compound, symmetry, system, measured, functional, result
SnCuLa3Se7, P63, -, "a = 10.721, c = 6.277 Å (hexagonal), density 6.1208 g/cm³ (hexagonal, calculated from X-ray cell)", r2SCAN, unit-cell edge length a 10.76 Å; c 6.377 Å; ρ 5.978 g/cm³; mean nearest-neighbor separation 2.585 Å
Sn2InCuO6, R3, -, -, r2SCAN, unit-cell edge length a 5.405 Å; c 14.73 Å; ρ 6.840 g/cm³; mean nearest-neighbor separation 2.047 Å; minimum distance from In to its nearest neighbors 2.139 Å; longest In–neighbour distance in the first coordination sphere 2.282 Å
Zn2Ni4TiGe, P4/mmm, "P4/mmm ordered phase, 67% dissimilar pairs", -, r2SCAN, unit-cell edge length a 4.243 Å; c 5.376 Å; ρ 8.340 g/cm³; mean nearest-neighbor separation 2.504 Å
In5Ga2As2Sb5, R3m, at 0.5 GPa, -, r2SCAN, unit-cell edge length a 4.449 Å; c 76.42 Å; ρ 5.599 g/cm³; mean nearest-neighbor separation 2.669 Å; minimum distance from Sb to its nearest neighbors 2.646 Å; longest Sb–neighbour distance in the first coordination sphere 2.838 Å
GaLiK2F6, Fm-3m, at 7.5 GPa, GaLiK2F6 (Fm-3m) at ambient pressure: a = 7.97 Å (powder X-ray diffraction), HSE06, unit-cell edge length a 7.719 Å; ρ 3.883 g/cm³; mean nearest-neighbor separation 2.062 Å; minimum distance from Li to its nearest neighbors 1.976 Å; longest Li–neighbour distance in the first coordination sphere 1.976 Å; relative volume change -10.38 %
AlK3F6, I4/m, -, -, HSE06, unit-cell edge length a 6.015 Å; c 8.720 Å; ρ 2.718 g/cm³; mean nearest-neighbor separation 2.074 Å
CuAg5, Cmmm, -1.5% biaxial strain in the (001) plane, -, r2SCAN, unit-cell edge length a 3.966 Å; unit-cell parameter b 11.87 Å; c 4.141 Å; ρ 10.27 g/cm³; mean nearest-neighbor separation 2.768 Å; minimum distance from Cu to its nearest neighbors 2.759 Å
CrW4NbN6, P-6m2, ferromagnetic order, -, r2SCAN, unit-cell edge length a 2.882 Å; c 17.05 Å; ρ 13.05 g/cm³; mean nearest-neighbor separation 2.161 Å
D03 AlFe3, -, uniaxial strain ε = -3.6% along [111], "unstrained AlFe3 (DO3, Fm-3m): a = 5.78 Å (given for 25-35 at.% Al); unstrained AlFe3 (Fm-3m): density 6.72 g/cm³", PBEsol, unit-cell edge length a 5.618 Å; ρ 7.295 g/cm³; mean nearest-neighbor separation 2.360 Å; minimum distance from Fe to its nearest neighbors 2.356 Å; longest Fe–neighbour distance in the first coordination sphere 2.458 Å; mean ε_trans 0.607 %
Ir3Fe13, P4/mmm, -, -, r2SCAN, unit-cell edge length a 5.849 Å; c 5.826 Å; ρ 10.85 g/cm³; mean nearest-neighbor separation 2.515 Å
InGa6P3As4, R3m, -, -, r2SCAN, unit-cell edge length a 3.986 Å; c 68.43 Å; ρ 4.897 g/cm³; mean nearest-neighbor separation 2.410 Å; minimum distance from P to its nearest neighbors 2.350 Å; longest P–neighbour distance in the first coordination sphere 2.494 Å
Ag2In2S3Te, C2, -, -, PBEsol, unit-cell edge length a 13.04 Å; unit-cell parameter b 5.906 Å; c 5.999 Å; ρ 5.373 g/cm³; mean nearest-neighbor separation 2.528 Å; angle between the a and c axes of the conventional cell 116.5 deg
Sr2Ge3Se8, C2/m, at 2 GPa, -, r2SCAN, unit-cell edge length a 14.63 Å; unit-cell parameter b 7.483 Å; c 6.477 Å; ρ 5.041 g/cm³; mean nearest-neighbor separation 2.594 Å; minimum distance from Ge to its nearest neighbors 2.508 Å
CrNa6S4, P63mc, ferromagnetic order, -, r2SCAN, unit-cell edge length a 8.995 Å; c 6.790 Å; ρ 2.221 g/cm³; mean nearest-neighbor separation 2.596 Å
CH7P7O4, Pc, at 3 GPa, -, rVV10, unit-cell edge length a 3.681 Å; unit-cell parameter b 8.333 Å; c 15.84 Å; ρ 2.058 g/cm³; mean nearest-neighbor separation 1.498 Å; minimum distance from P to its nearest neighbors 1.415 Å
Al3Se2S, C2/m, "chemically ordered, Immm", -, r2SCAN, unit-cell edge length a 6.542 Å; unit-cell parameter b 11.32 Å; c 3.794 Å; ρ 3.916 g/cm³; mean nearest-neighbor separation 2.625 Å
CuTiSc2, P4/mmm, uniaxial strain ε = -1.5% along [001], -, r2SCAN, unit-cell edge length a 3.130 Å; c 7.687 Å; ρ 4.438 g/cm³; mean nearest-neighbor separation 2.873 Å; minimum distance from Sc to its nearest neighbors 2.812 Å; longest Sc–neighbour distance in the first coordination sphere 3.130 Å
Pt2Ta2S6TeSe, Cm, -, -, r2SCAN, unit-cell edge length a 12.02 Å; unit-cell parameter b 7.078 Å; c 8.344 Å; ρ 7.445 g/cm³; mean nearest-neighbor separation 2.427 Å; angle between the a and c axes of the conventional cell 133.7 deg
GaAlTe2, Cm, -1.5% equibiaxial strain in (001), -, HSE06+D3, unit-cell edge length a 6.979 Å; unit-cell parameter b 12.09 Å; c 9.019 Å; ρ 4.770 g/cm³; mean nearest-neighbor separation 2.557 Å; minimum distance from Ga to its nearest neighbors 2.479 Å
ZrCd2, I41/amd, -2.25% biaxial strain in the (001) plane, -, r2SCAN, unit-cell edge length a 4.274 Å; c 27.63 Å; ρ 8.319 g/cm³; mean nearest-neighbor separation 3.022 Å; minimum distance from Cd to its nearest neighbors 3.022 Å; longest Cd–neighbour distance in the first coordination sphere 3.166 Å
Ni2ZrP2, I4/mmm, -, -, r2SCAN, unit-cell edge length a 3.693 Å; c 9.437 Å; ρ 6.979 g/cm³; mean nearest-neighbor separation 2.348 Å
Al3Pu, Pm-3m, -, "a = 4.262 Å (Cu3Au type), density 6.862 g/cm³ (cubic, form stable above 1483 K, X-ray density)", PBEsol, unit-cell edge length a 4.207 Å; ρ 7.246 g/cm³; mean nearest-neighbor separation 2.975 Å
C9H5N, P-1, at 2 GPa, -, r2SCAN+D3(BJ), unit-cell edge length a 3.548 Å; unit-cell parameter b 8.412 Å; c 10.02 Å; ρ 1.482 g/cm³; mean nearest-neighbor separation 1.146 Å; minimum distance from H to its nearest neighbors 1.079 Å
SiO2, P212121, -1% biaxial strain in the (010) plane, "unstrained SiO2 (amorphous, silica glass): density 2.21 g/cm³", r2SCAN, unit-cell edge length a 6.860 Å; unit-cell parameter b 6.983 Å; c 7.050 Å; ρ 2.363 g/cm³; mean nearest-neighbor separation 1.612 Å; minimum distance from Si to its nearest neighbors 1.612 Å
75R-SiC, R3m, -, "a = 3.08, c = 219.1 Å (87R), density 3.21 g/cm³ (75R)", r2SCAN, unit-cell edge length a 3.078 Å; c 188.9 Å; ρ 3.222 g/cm³; mean nearest-neighbor separation 1.885 Å; minimum nearest-neighbour distance for Si 1.884 Å
Ni2PtTiSi4, Pm, -, -, r2SCAN, unit-cell edge length a 5.424 Å; unit-cell parameter b 3.411 Å; c 5.948 Å; ρ 7.134 g/cm³; mean nearest-neighbor separation 2.348 Å; angle between the a and c axes of the conventional cell 90.96 deg
Pb2Sn2S3Se, R-3m, -, -, r2SCAN, unit-cell edge length a 4.204 Å; c 41.19 Å; ρ 6.534 g/cm³; mean nearest-neighbor separation 2.953 Å
ScNiCr2O6, R3, -1.2% uniaxial strain along [11-20], -, r2SCAN, unit-cell edge length a 5.063 Å; c 13.58 Å; ρ 5.063 g/cm³; mean nearest-neighbor separation 1.938 Å; minimum distance from Sc to its nearest neighbors 2.020 Å; longest Sc–neighbour distance in the first coordination sphere 2.238 Å
C4H4O2, P21, at 1.5 GPa, "C4H4O2 (P21): a = 7.887, b = 7.121, c = 3.937 Å (single crystal, single-crystal X-ray diffraction, on the paper's own axes)", HSE06+D3, unit-cell edge length a 3.643 Å; unit-cell parameter b 6.865 Å; c 7.519 Å; ρ 1.520 g/cm³; mean nearest-neighbor separation 1.124 Å; minimum distance from O to its nearest neighbors 1.012 Å
Zr3Ti3GaBi2, P-62m, +2.4% biaxial strain in the (0001) plane, -, r2SCAN, unit-cell edge length a 7.523 Å; c 3.918 Å; ρ 7.826 g/cm³; mean nearest-neighbor separation 2.788 Å; minimum distance from Bi to its nearest neighbors 2.987 Å; longest Bi–neighbour distance in the first coordination sphere 3.048 Å
C20H8S2, P21/c, at 4 GPa, "C20H8S2 (P21/c): a = 9.659, b = 4.373 Å (single crystal, 173 K, single-crystal X-ray diffraction, on the paper's own axes)", HSE06+D3, unit-cell edge length a 9.447 Å; unit-cell parameter b 3.680 Å; c 17.52 Å; ρ 1.909 g/cm³; mean nearest-neighbor separation 1.243 Å; minimum distance from S to its nearest neighbors 1.749 Å
Hg4CdMgS6, Cm, uniaxial strain ε = -1.6% along [100], -, HSE06, unit-cell edge length a 7.084 Å; unit-cell parameter b 12.56 Å; c 6.811 Å; ρ 6.198 g/cm³; mean nearest-neighbor separation 2.511 Å; minimum distance from S to its nearest neighbors 2.449 Å